{"compound": "Ru11Mo", "space_group": "Pmm2", "method": "PBE", "volume [Å³/atom]": 13.9}
{"compound": "BaGe", "space_group": "No. 194", "system": "initial structure: wurtzite", "method": "PET-OMAD-S (machine-learned potential)", "volume [Å³/atom]": 45.9, "lab value": "BaGe (Cmcm): volume = 32.45 Å³/atom (diffraction)"}
{"compound": "ZrTiNbN3", "space_group": "No. 156", "method": "PET-OMat-S (machine-learned potential)", "volume [Å³/atom]": 10.9}
{"compound": "BaSrSn2Se6", "space_group": "No. 44", "method": "PBEsol", "volume [Å³/atom]": 28.5}
{"compound": "SiC", "space_group": "No. 187", "system": "+1.2% (0001) biaxial strain", "method": "GFN1-xTB (tight binding)", "volume [Å³/atom]": 16.3, "lab value": "unstrained SiC (24-layer polytype, R3m): volume = 10.37 Å³/atom (diffraction)"}
{"compound": "CePb2TaO6", "space_group": "No. 146", "method": "MACE-MPA-0 (machine-learned potential)", "volume [Å³/atom]": 16.3}
{"compound": "NbAs", "space_group": "I41md", "method": "PBEsol", "volume [Å³/atom]": 17.2, "lab value": "volume = 17.39 Å³/atom (diffraction)"}
{"compound": "PdAu2In3", "space_group": "Cmmm", "system": "-2% biaxial strain in the (100) plane", "method": "PET-OMAD-S (machine-learned potential)", "remark": "doubtful: it relaxed to a cell whose proportions differ from the given one's by over 8%", "volume [Å³/atom]": 20.1}
{"compound": "NaCl-type SnSb", "method": "PET-MAD-S 1.6 (machine-learned potential)", "volume [Å³/atom]": 28.7, "lab value": "volume = 28.79 Å³/atom (diffraction)"}
{"compound": "La2Ni2I", "space_group": "P-6m2", "system": "-2.25% biaxial strain in the (11-20) plane", "method": "MACE-MPA-0 (machine-learned potential)", "volume [Å³/atom]": 26.1}
{"compound": "Ga3AlO6", "space_group": "No. 146", "system": "-1.5% (0001) biaxial strain", "method": "PBE", "volume [Å³/atom]": 9.6}
{"compound": "hexagonal close-packed Sn", "method": "rev-vdW-DF2", "volume [Å³/atom]": 29.3, "lab value": "Sn (I41/amd): volume = 27.05 Å³/atom (diffraction)"}
{"compound": "CsSnF3", "space_group": "Pm-3m", "method": "SevenNet-l3i5 (machine-learned potential)", "volume [Å³/atom]": 21.9, "lab value": "CsSnF3 (P21/c): volume = 22.72 Å³/atom (296 K, diffraction)"}
{"compound": "Ta3NbS7Se", "space_group": "P3m1", "system": "-1.5% biaxial strain in the (0001) plane", "method": "PBE+D3(BJ)", "volume [Å³/atom]": 18.3}
{"compound": "Hf2ZrTi2N5", "space_group": "No. 139", "system": "-1.5% (001) biaxial strain", "method": "PBEsol", "volume [Å³/atom]": 10.5}
{"compound": "AsTaBr8", "space_group": "No. 10", "method": "PBE+D3(BJ)", "volume [Å³/atom]": 29.7}